Computed values

[PBEsol] γ-Nb₄N₃, +2% biaxial strain in the (001) plane: unit-cell parameter a = 4.439 Å, c-axis lattice parameter = 8.495 Å, density = 8.205 g/cm3, mean NN distance = 2.137 Å, minimum first-shell distance around Nb = 2.124 Å, largest Nb–ligand distance in the first coordination shell = 2.220 Å; vs lab value: unstrained Nb4N3 (γ, I4/mmm): a = 4.386, c = 8.683 Å; unstrained NbN0.75 (alloy, γ, I4/mmm): density 8.32 g/cm³ (pycnometric)
[PBE] cubic PbZrO3 (Pm-3m), at 6 GPa: average volume per atom = 14.1 Å³ per atom; vs lab value: PbZrO3 (Pbam) at ambient pressure: volume 14.25 Å³/atom (300 K, diffraction)